Simulation summary

Li2ReNi3O8 in R-3m
functional: r2SCAN meta-GGA
magnetic moment per atom: 0.36 μ_B/atom

Fe4N in Pm-3m
functional: PET-OMat-S (machine-learned potential)
atomic volume: 10.8 Å^3/atom
experiment: Fe4N (P-43m): volume = 10.89 Å³/atom (diffraction)

t-Se, +1.6% biaxial strain in the (0001) plane
functional: PBE+D3(BJ)
strain energy: 0.976 meV/atom
average of the two in-plane principal stresses (tension taken as positive): 0.445 GPa

BaLaCrO4 in Cmcm
functional: PBE+U
largest local spin magnetic moment μ_spin: 2.880 Bohr magnetons